DFT results

| Formula | Space group | Case | Theory | Remark | Result | experiment |
|---|---|---|---|---|---|---|
| In3GaYN5 | #160 | - | BLYP | - | hole mass (harmonic mean over directions) 0.419 m_e | - |
| YScSb4 | Amm2 | -3.6% biaxial strain in the (100) plane | DFT-PBE | - | volume 26 Å³/atom | - |
| CrSiTe3 (chromium silicon tritelluride) | - | atomically thin sheet, +1% biaxial strain in its plane | DFT-HSE06 | - | electron affinity 4.3 eV | - |
| TiWSi4 | Amm2 | - | PET-MAD-S 1.6 (machine-learned potential) | - | lowest optical phonon at the zone centre (negative if imaginary) 140.4 cm⁻¹ | - |
| trigonal Se | P3221 | - | DFT (LDA) | - | energy relative to the C2/m structure -78.49 meV/atom | - |
| spinel cadmium thiochromite | #227 | - | r2SCAN+rVV10 | - | mean electron mass 0.30 m_e | - |
| PtFeNi6 | Cmmm | - | DFT-PBEsol | - | volume 11 Å³/atom | - |
| PbHfO3 | R3m | -1% biaxial strain in the (0001) plane | DFT-HSE06 | - | calculated band gap 4.1 eV | unstrained PbHfO3 (perovskite, Pbam): band gap 3.4 eV (optical measurement) |
| Co2HfSi2 | #139 | at 4 GPa | DFT-PBE | - | lattice constant a 3.709 Å; lattice constant c 9.581 Å; density 8.881 g/cm³; mean distance to the nearest neighbour 2.358 Å; shortest distance from Hf to its first shell of neighbours 2.866 Å; longest distance from Hf to its first shell of neighbours 3.029 Å | - |
| Ti2CrN3 | #164 | on the lattice of Ti2MoN3 | AM05 | - | density of states within about 0.2 eV of the Fermi level 0.551 states/eV per atom; spin polarisation near the Fermi level 22.74 %; largest spin moment on one atom 2.291 μB | - |
| EuPb6F12Br2 | #174 | - | PBE+U | - | lattice constant a 10.51 Å; lattice constant c 4.065 Å | - |
| Pt3Li3ZnSn | #25 | - | DFT (LDA) | - | density 11.41 g/cm³; mean distance to the nearest neighbour 2.641 Å; lattice constant a 4.350 Å; lattice constant b 5.574 Å; lattice constant c 4.743 Å; mean distance from the Li site to its 12 nearest neighbours 2.731 Å | - |
| Al2SeS | - | sheet | revPBE | without LO-TO splitting | top optical phonon 461 cm-1 | - |
| rutile tin(IV) oxide | #136 | started as Pnnm | DFT-r2SCAN | - | volume 12 Å³/atom | volume 11.97 Å³/atom (diffraction) |
| TiNbGa2 | #47 | -0.75% biaxial strain in the (001) plane | SevenNet-l3i5 (machine-learned potential) | - | volume 16 Å³/atom | - |
| AuBr (aurous bromide) | #216 | - | DFT-PBEsol | doubtful: the cell is unstable against strain in DFT | elastic constant C11 46.84 GPa; elastic constant C12 46.41 GPa; elastic constant C44 -161.0 GPa | - |